Simulation summary

1. delafossite CuGaO2 (R-3m): DFT (LDA) (remark: without LO-TO splitting) maximum zone-center phonon frequency (no LO-TO splitting) 732 1/cm [measured: highest zone-centre phonon = 729 cm⁻¹ (rhombohedral delafossite, Raman spectroscopy)]
2. Mn1 O3 Tb1 (No. 62): AM05 (remark: without LO-TO splitting) maximum zone-center phonon frequency (no LO-TO splitting) 629 1/cm [measured: highest zone-centre phonon = 612.2 cm⁻¹ (powder, polarized micro-Raman at room temperature)]
3. 1T-SnS₂: vdW-DF-cx (remark: without LO-TO splitting) maximum zone-center phonon frequency (no LO-TO splitting) 334 1/cm [measured: highest zone-centre phonon = 339 cm⁻¹ (single crystal, room-temperature far-infrared reflectivity)]
4. rock salt PbSe (No. 225): DFT-r2SCAN (remark: without LO-TO splitting) maximum zone-center phonon frequency (no LO-TO splitting) 29 1/cm [measured: zone-centre TO phonon = 44 cm⁻¹ (300 K)]
5. Fe1 Gd1 O3 (No. 62): DFT-HSE06 (remark: without LO-TO splitting) maximum zone-center phonon frequency (no LO-TO splitting) 665 1/cm [measured: highest zone-centre phonon = 640.5 cm⁻¹ (powder, 80 K, Raman)]
6. B1 YbTe: optB88-vdW (remark: without LO-TO splitting) maximum zone-center phonon frequency (no LO-TO splitting) 115 1/cm [measured: zone-centre TO phonon = 98 cm⁻¹ (IR)]
7. cubic diamond (C): PBE0 (remark: without LO-TO splitting) maximum zone-center phonon frequency (no LO-TO splitting) 1375 1/cm [measured: highest zone-centre phonon = 1332 cm⁻¹ (diamond, single crystal, T2g, Raman)]
8. tetragonal MgF₂: rVV10 (remark: without LO-TO splitting) maximum zone-center phonon frequency (no LO-TO splitting) 503 1/cm [measured: highest zone-centre phonon = 515 cm⁻¹ (polarized Raman scattering at room temperature)]
9. rock salt BaSe (No. 225): HSE06+D3 (remark: without LO-TO splitting) maximum zone-center phonon frequency (no LO-TO splitting) 117 1/cm [measured: highest zone-centre phonon = 100 cm⁻¹ (infrared reflection TO mode)]
10. rock-salt EuS (Fm-3m): rVV10 (remark: without LO-TO splitting) maximum zone-center phonon frequency (no LO-TO splitting) 207 1/cm [measured: zone-centre TO phonon = 178.4 cm⁻¹ (cubic, IR measurement)]
11. AgGaTe2 (I-42d): DFT-PBE (remark: without LO-TO splitting) maximum zone-center phonon frequency (no LO-TO splitting) 190 1/cm
12. Nd2Zr2O7 (Fd-3m): DFT-r2SCAN (remark: without LO-TO splitting) maximum zone-center phonon frequency (no LO-TO splitting) 752 1/cm
13. 1T-ZrSe₂: PET-MAD, harmonic, on a structure that the potential relaxed and DFT didn't (remark: without LO-TO splitting) maximum zone-center phonon frequency (no LO-TO splitting) 250 1/cm
14. Co1 O3 Ti1 (No. 148): vdW-DF3-opt2 (remark: without LO-TO splitting) maximum zone-center phonon frequency (no LO-TO splitting) 646 1/cm [measured: highest zone-centre phonon = 693 cm⁻¹ (ilmenite, single crystal, 300 K, polarized Raman scattering)]
15. zinc-blende GaAs (F-43m): DFT-PBE (remark: without LO-TO splitting) maximum zone-center phonon frequency (no LO-TO splitting) 252 1/cm [measured: highest zone-centre phonon = 268.2 cm⁻¹ (far-infrared ellipsometry)]
16. wurtzite CdSe: vdW-DF3-opt2 (remark: without LO-TO splitting) maximum zone-center phonon frequency (no LO-TO splitting) 181 1/cm